DFT results

| formula | symmetry | case | functional | remark | result | measured |
|---|---|---|---|---|---|---|
| orthorhombic BaSrHfPbO6 | Pmm2, #25 | in the unit cell of BaSrHfTiO6 | r2SCAN | doubtful | hole effective mass (harmonic mean over directions) 0.693 m_e | - |
| monoclinic ordered Cd2P3I0.5Cl0.5 | C2, #5 | under biaxial strain of +0.8% in the (010) plane | r2SCAN | - | hole effective mass (harmonic mean over directions) 0.547 m_e; strain energy 0.582 meV atom⁻¹; average in-plane normal stress (+ tensile, − compressive) 0.647 GPa | - |
| orthorhombic GeS | Pnma | +1% uniaxial strain along [001] | rev-vdW-DF2 | - | hole effective mass (harmonic mean over directions) 0.466 m_e; strain energy 0.096 meV atom⁻¹; uniaxial stress (tension positive) 0.221 GPa | unstrained GeS (orthorhombic layered, Pnma): hole mass 1.59 m_e (along b, 77 K, ARPES) |
| monoclinic ordered Ge1.5Si1.5N4 | Pm, #6 | (001) biaxial strain, ε_∥ = +2.25%, ε_⊥ = 0 | revPBE | - | hole effective mass (harmonic mean over directions) 1.191 m_e | - |
| rhombohedral Cu2Cd3P10 | R3m, #160 | +0.5% strain applied along the [1-100] axis | PBE | doubtful | hole effective mass (harmonic mean over directions) 0.469 m_e | - |
| orthorhombic silicon(IV) oxide (SiO2) | Ama2, #40 | under biaxial strain of +2% in the (100) plane | WC | - | hole effective mass (harmonic mean over directions) 4.135 m_e; strain energy 2.016 meV atom⁻¹; average in-plane normal stress (+ tensile, − compressive) 1.190 GPa | - |
| tetragonal ordered PbZr0.5Ti0.5O3 | P4mm, #99 | under biaxial strain of -2% in the (100) plane | rev-vdW-DF2 | - | hole effective mass (harmonic mean over directions) 0.523 m_e; strain energy 7.617 meV atom⁻¹; average in-plane normal stress (+ tensile, − compressive) -4.571 GPa | - |
| Li3CuC2O6 | C2/m | at 12 GPa | PBE | doubtful | hole effective mass (harmonic mean over directions) 1.986 m_e | - |
| HfZrSn2O8 | Pm | on the lattice of HfZrTi2O8 | PBEsol | doubtful | hole effective mass (harmonic mean over directions) 5.411 m_e | - |
| monoclinic Na3Li3Cl4I2 | P2/m, #10 | (100) biaxial strain, ε_∥ = +3%, ε_⊥ = 0 | PBEsol | - | hole effective mass (harmonic mean over directions) 0.632 m_e; strain energy 5.626 meV atom⁻¹; average in-plane normal stress (+ tensile, − compressive) 1.497 GPa | - |
| W3MoSe8 | Pmm2 | +3.6% uniaxial strain along [010], other dimensions held | PBE+D3(BJ) | - | hole effective mass (harmonic mean over directions) 1.006 m_e; strain energy 4.278 meV atom⁻¹; uniaxial stress (tension positive) 1.706 GPa | - |
| cubic ordered BaZr0.5Ti0.5O3 | Fm-3m, #225 | pressure: 2.5 GPa | r2SCAN | doubtful | hole effective mass (harmonic mean over directions) 1.233 m_e | - |
| monoclinic ZrMoO5 | Pm, #6 | (010) biaxial strain, ε_∥ = +2%, ε_⊥ = 0 | PBEsol | - | hole effective mass (harmonic mean over directions) 1.901 m_e; strain energy 9.574 meV atom⁻¹; average in-plane normal stress (+ tensile, − compressive) 5.662 GPa | - |
| Al2GaBAs4 | P-42m | - | PBEsol | - | hole effective mass (harmonic mean over directions) 0.177 m_e | - |
| monoclinic ordered MgS0.75Te0.25 | Pm, #6 | +0.75% strain applied along the [010] axis | SCAN | - | hole effective mass (harmonic mean over directions) 0.699 m_e | - |
| In3AlO6 | R3 | - | PBE | doubtful | hole effective mass (harmonic mean over directions) 2.732 m_e | - |
| LaLuAl2O6 | R32 | -2.4% biaxial strain in the (0001) plane | rSCAN | doubtful | hole effective mass (harmonic mean over directions) 1.476 m_e | - |
| orthorhombic lanthanum scandium oxide | - | under biaxial strain of +2% in the (001) plane | PBE | - | hole effective mass (harmonic mean over directions) 1.593 m_e | - |
| YNbO4 | P-4m2 | - | PBE | - | hole effective mass (harmonic mean over directions) 1.484 m_e | - |
| trigonal ordered W0.5Mo0.5Se0.5S0.5Te | P3m1, #156 | ε = +1.6% along [11-20], all other strain components zero | rev-vdW-DF2 | - | hole effective mass (harmonic mean over directions) 1.017 m_e; strain energy 2.614 meV atom⁻¹; uniaxial stress (tension positive) 2.466 GPa | - |
| trigonal Sn2ZrS6 | P-3m1, #164 | - | LDA | doubtful | hole effective mass (harmonic mean over directions) 0.749 m_e | - |
| Cs4BiTaCl12 | R-3m | +0.5% biaxial strain in the (0001) plane | WC | - | hole effective mass (harmonic mean over directions) 3.505 m_e | - |
| ScPb2TaO6 | Pmm2 | - | r2SCAN | doubtful | hole effective mass (harmonic mean over directions) 0.719 m_e | - |
| orthorhombic BaPbHfZrO6 | Pmmm, #47 | -1% strain applied along the [010] axis | r2SCAN | doubtful | hole effective mass (harmonic mean over directions) 0.581 m_e | - |
| B8 baria | - | -1.6% strain applied along the [1-100] axis | PBEsol | doubtful | hole effective mass (harmonic mean over directions) 0.906 m_e | - |
| rhombohedral ordered Mg0.2Cd0.2Zn0.6S | R3m, #160 | - | PBEsol | - | hole effective mass (harmonic mean over directions) 0.529 m_e | - |
| monoclinic ordered Ge0.25Si0.75O2 | C2, #5 | under biaxial strain of +0.8% in the (001) plane | LDA | - | hole effective mass (harmonic mean over directions) 2.354 m_e; strain energy 0.155 meV atom⁻¹; average in-plane normal stress (+ tensile, − compressive) 0.397 GPa | - |
| rhombohedral ordered Hf0.5Ti0.5O2 | R-3m, #166 | pressure: 20 GPa | PBEsol | - | hole effective mass (harmonic mean over directions) 0.630 m_e | - |
| trigonal titanium(IV) oxide (TiO2) | P3121, #152 | in the unit cell of SnO2 | PBE | doubtful | hole effective mass (harmonic mean over directions) 2.180 m_e | unstrained TiO2 (anatase, I41/amd): hole mass 0.8 m_e (298 K) |
| tetragonal ordered Mg2Sn0.25Si0.25Ge0.5 | I4/mmm, #139 | - | r2SCAN | - | hole effective mass (harmonic mean over directions) 0.200 m_e | - |
| rhombohedral ordered LiTa0.5Nb0.5O3 | R3, #146 | - | PBEsol | - | hole effective mass (harmonic mean over directions) 2.041 m_e | - |
| Ca2OI2 | Cmmm | - | PBEsol | - | hole effective mass (harmonic mean over directions) 0.474 m_e | - |